First-principles data

PBE0 predicts that cubic Sr2NiWO6 (space group Fm-3m) has a calculated electronic band gap of 4.73 eV. As measured, Sr2NiWO6 (I4/m) has a band gap of 3.3 eV (powder, UV-vis diffuse reflectance).
MACE-MPA-0 (machine-learned potential) gives B20 MnSi (-1.6% uniaxial strain along [111]) a volume per atom of 11.7 Å³/atom. Measurements on unstrained MnSi (P213) find a volume of 11.82 Å³/atom (diffraction).
SCAN gives WCo2Al (space group Fm-3m) (no spin) (remark: doubtful: it includes the strain energy of another functional's geometry) an energy difference ΔE relative to the calculation started from ferromagnetic (FM) order of 389.6 meV per Co atom.
GW (G0W0 from PBEsol) predicts that MgZnO2 (space group R-3m) has a calculated electronic band gap of 4.56 eV. Measurements on Mg0.5Zn0.5O (alloy) find a band gap of 4.5 eV (film, metastable solid solution).
DFT (PBEsol) gives Ba3GeTe4 (space group Pm-3m) a mass density of 5.272 g/cm^3, a mean NN distance of 3.396 angstrom, a length of lattice vector a of 6.793 angstrom and an average Te-site bond length (6 nearest neighbors) of 3.396 angstrom.
DFT (PBEsol) gives FeCo2Ga (space group Cmmm) (+3% biaxial strain in the (001) plane) a magnetization M of 1.25 μB/atom. When unstrained FeCo2Ga (Fm-3m) is measured, the saturation moment per atom is 1.292 μB.
DFT (PBEsol) gives Pb2SSe (space group Imma) a relative energy E_rel (reference: P4/mmm ordering) of -4.792 meV atom⁻¹.
revPBE gives TaC (space group P6_3/mmc) (started as wurtzite) a K0 of 254 GPa. In experiments on TaC (Fm-3m), the bulk modulus is 330 GPa.
PBE+D3(BJ) gives HfMo2ReS8 (space group P3m1) (-4.5% uniaxial strain along [0001]) a calculated electronic band gap of 0.00 eV.
DFT (PBE) gives HfSnO4 (space group P-3m1) a hole effective mass (harmonic mean over directions) of 1.719 m₀.
DFT (PBE) gives NdCoHg4 (space group P2_1/m) a volume per atom of 22.9 Å³/atom.
DFT (PBE) gives B4NP2As (space group Amm2) (at 12 GPa) a volume per atom of 10.2 Å³/atom.
PET-OMat-S (machine-learned potential) predicts that anti-CdCl2-type Cs2O has a volume per atom of 36.5 Å³/atom. As measured, Cs2O (R-3m) has a volume of 33.10 Å³/atom (diffraction).
HSE06@PBE gives Ga2Al2PAs3 (space group Cm) (-1% uniaxial strain along [100]) a calculated min. direct gap of 1.754 eV.
PBE+D3(BJ) gives Ga2TeSe (space group P3m1) (-2.4% biaxial strain in the (0001) plane) a volume per atom of 26.3 Å³/atom.
hybrid DFT (HSE06) gives CuAu-ordered CuInSe2 (+1% uniaxial strain along [001]) a calculated min. direct gap of 0.585 eV. When unstrained CuInSe2 (tetragonal, I-42d) is measured, the band gap is 1.01 eV (direct).
DFT (PBEsol) gives Co3Ag (space group P-6m2) (on the lattice of Co3Pd) a density of states within about 0.2 eV of the Fermi energy of 0.898 states/eV per atom, a mean Fermi velocity ⟨vF⟩ of 3.000 10⁵ m/s, a spin polarization near EF of -62.45 %, a max. atomic spin moment ms of 1.565 μ_B, an unscreened plasma energy averaged over polarisation directions of 5.575 eV and an intraband plasma frequency ωp (E ∥ ab) of 5.870 eV.
SevenNet-0 (machine-learned potential) predicts that Sc2Al3BN6 (space group Cm) has a volume per atom of 10.8 Å³/atom.
PET-OMAD-S (machine-learned potential) gives AuBiS2 (space group P-6m2) a volume per atom of 27.1 Å³/atom.
DFT (PBE) gives MgZnTe2 (space group P3m1) (+2% biaxial strain in the (0001) plane) a strain perpendicular to the (0001) plane of -1.264 %.
DFT (PBE) predicts that YGaAlN3 (space group Imm2) (at 4 GPa) has an effective mass of electrons of 0.19 m₀.
DFT (PBEsol) gives Zr2Ti3N5 (space group R-3m) (at 1.5 GPa) a change in cell volume of -0.531 %.
r2SCAN+D4 predicts that zinc-blende InAs (space group F-43m) (+1.5% uniaxial strain along [111]) has a lowest zone-center optical phonon frequency (negative if imaginary) of 208.5 cm⁻¹.
DFT (r2SCAN) predicts that CoPtNi2Si4 (space group Pm) (-1% uniaxial strain along [001]) has a calculated electronic band gap of 0.00 eV.
DFT (PBEsol) predicts that WTi3C4 (space group R-3m) has a volume per atom of 10.0 Å³/atom.
rigid-ion Morse (force field) gives ZnSiO3 (space group R32) (remark: without LO-TO splitting) a maximum zone-center phonon frequency (no LO-TO splitting) of 920 cm⁻¹.
SevenNet-l3i5 (machine-learned potential) predicts that Li2HOI (space group Pnma) has a volume per atom of 19.8 Å³/atom. In experiments on it, the volume is 19.12 Å³/atom (diffraction).
MACE-MPA-0 (machine-learned potential) gives Mg2SSe (space group R-3m) a G_Hill of 45.17 GPa, a Young's modulus (Voigt–Reuss–Hill average) of 111.1 GPa, an elastic tensor component C11 of 129.5 GPa, an elastic tensor component C12 of 39.11 GPa, an elastic tensor component C13 of 37.44 GPa and an elastic tensor component C33 of 130.8 GPa.
DFT (PBEsol) gives YHfZr3AlN2 (space group P3m1) an E_f of -1.06 eV per atom.
PET-MAD-S 1.6 (machine-learned potential) predicts that SrHgF3 (space group R3c) has a K0 of 48 GPa.
DFT (PBE) gives Au2PbSnO4 (space group P-3m1) (at 2.5 GPa) a change in cell volume of -3.230 %.
HSEsol predicts that HgPbSTe (space group R3m) has a calculated electronic band gap of 0.56 eV.